Computed values

Q: What does rVV10 give for TlSnCl$_{3}$ (thallium tin chloride) (R-3)?
A: The lattice parameter along the a axis is 8.051 Å and the lattice parameter c is 16.91 Å.

Task: estimate the AM05 result for InGa5AlAs7 (R3m).
Answer: computed energy gap between occupied and unoccupied states 0.164 eV

Task: estimate the rVV10 result for Hg-site Fe (FeHg) in cinnabar-type HgO (1-in-12 replacement).
Answer: ΔE$_{sub}$ -1.15 eV

Q: What does HSE06 give for the (110) surface of Ti4IrCu (P4/mmm) (6.4 Å film)?
A: The electronic DOS in a window of about ±0.2 eV centered on the Fermi energy is 0.634 states/eV per atom.

Task: estimate the GAM result for SrSiVBiO$_{8}$ (P3) (remark: doubtful: the cell and its end members may not have kept one structure).
Answer: formation energy referenced to the P-3 phases of SrSiV$_{2}$O$_{8}$ and SrSiBi$_{2}$O$_{8}$ 31.41 meV per atom

Task: estimate the HSE06 result for a (010) slab of TiTaO$_{4}$ (titanium tantalum oxide) (P2/c) (t$_{film}$ = 11.3 Å) (remark: doubtful: it includes the strain energy of another functional's geometry).
Answer: surface energy per unit area 1.28 J/m2

Task: estimate the r2SCAN+rVV10 result for a 2D form of WTe$_{2}$ (tungsten telluride) (Pmn2$_{1}$) (2-layer).
Answer: electron work function 4.67 eV
As measured, WTe2 (Pmn21) has a work function of 4.9 eV ((001) face, laser ARPES).

Task: estimate the PET-MAD-S 1.6 (machine-learned potential) result for Zr3MoW (Cmcm).
Answer: speed of sound (shear waves, polycrystal) 1.269 km/s and Debye temperature from elastic constants 158.3 K

Task: estimate the LAK result for ordered MgGa$_{0.5}$Al$_{0.5}$InO$_{4}$ (Cm) (remark: doubtful: it includes the strain energy of another functional's geometry).
Answer: formation energy referenced to the R3m phases of Mg$_{2}$GaAl$_{3}$O$_{8}$ and Mg$_{2}$GaIn$_{3}$O$_{8}$ 47.17 meV per atom

Task: estimate the r2SCAN result for Li2S (P63/mmc).
Answer: atomic volume 15.6 Å3/atom
Experimentally, Li2S (Fm-3m) has a volume of 15.62 Å³/atom (diffraction).

Task: estimate the HISS result for a (100) slab of CaCu$_{9}$Cd$_{2}$ intermetallic (P4/mbm) (t$_{film}$ = 12.4 Å).
Answer: computed E$_{g}$ 0.00 eV

Q: What does PBEsol give for LaCu$_{4}$Ga$_{6}$ intermetallic (P-6m2)?
A: The electronic DOS in a window of about ±0.4 eV centered on the Fermi energy is 0.324 states/eV per atom.

Q: What does EV93 give for a (001) slab of V$_{11}$Co intermetallic (Immm) (t$_{film}$ = 18.4 Å)?
A: The electron work function is 4.29 eV.

Task: estimate the HSE06 result for a (110) slab of Ta$_{3}$W$_{5}$ intermetallic (P4/mmm) (t$_{film}$ = 9.0 Å) (remark: doubtful).
Answer: electronic DOS in a window of about ±0.2 eV centered on the Fermi energy 0.502 states/eV per atom

Q: What does HSE12s give for SrScPt2In (I-4m2)?
A: The electronic DOS in a window of about ±0.4 eV centered on the Fermi energy is 0.503 states/eV per atom.

Task: estimate the HISS result for Hf$_{4}$GaSi (hafnium gallium silicide) (I422).
Answer: computed E$_{g}$ 0.00 eV

Task: estimate the r2SCAN result for a (101) slab of Ba$_{2}$Ag$_{6}$As$_{5}$ (barium silver arsenide) (I4/mmm) (t$_{film}$ = 8.9 Å).
Answer: electronic DOS in a window of about ±0.2 eV centered on the Fermi energy 0.362 states/eV per atom

Q: What does r2SCAN+rVV10 give for ordered PbSe$_{0.4}$Te$_{0.6}$ (I4/mmm) (remark: doubtful: it includes the strain energy of another functional's geometry)?
A: The E$_{form}$ is -0.56 eV atom⁻¹.

Q: What does PBEsol give for a neutral vacant Sb site (VSb) (next to 2 Se and 4 Te) in a sheet of Sb$_{2}$SeTe$_{2}$ (simulation box of 20 atoms) (remark: doubtful)?
A: The electron work function is 4.85 eV.

Q: What does HSE06 give for Sb-site Sn (SnSb) in ordered In$_{0.75}$Al$_{0.25}$P$_{0.75}$Sb$_{0.25}$ (Cm) (1-in-4 replacement)?
A: The computed max. energy gap near E$_{F}$ is 0.267 eV and the computed energy gap between occupied and unoccupied states is 0.000 eV.

Q: What does PBEsol give for a (001) slab of IrN$_{2}$ (iridium nitride) (P2$_{1}$/c) (t$_{film}$ = 6.9 Å) (remark: doubtful)?
A: The electron work function is 4.63 eV.

Task: estimate the HISS result for a (11-20) slab of YInSe$_{2}$ (yttrium indium selenide) (R3m) (t$_{film}$ = 6.1 Å).
Answer: ionization potential 4.85 eV

Q: What does LDA give for Ru$_{2}$PtCuAl$_{2}$ intermetallic (Cmmm)?
A: The electronic DOS in a window of about ±0.2 eV centered on the Fermi energy is 0.887 states/eV per atom.

Task: estimate the PBEsol+DMFT result for Se-site S (SSe) (next to 1 Mn and 3 Sb) in MnSb$_{4}$Se$_{7}$ (C2/m) (1-in-21 replacement) (remark: not the ground state).
Answer: largest persistent d-electron local moment in the paramagnet 4.763 μ_B and highest instantaneous on-site magnetic moment of the d electrons 4.790 μ_B